Within derived from HSE06, and from the study of doping limits (r2SCAN, against HSE06's band edges), AgCu₂PS₄ [Pmn2₁] is found to have an energy difference between the n-type and p-type doping limits of 1.95 eV.
Within r2SCAN, NdBi₂O₄I [P4/mmm] is found to have a cell volume per atom of 19 Å3/atom. Experimentally, it has a volume of 18.84 Å³/atom (diffraction).
Within r2SCAN, the (100) surface of Pd17Se15 [Pm-3m] is found to have a γ_surf of 0.8 J/m^2.
Ga4GeSb2Te [I-42m] was studied in G0W0 from r2SCAN, where its theoretical fundamental band gap from G₀W₀ equals 0.92 eV.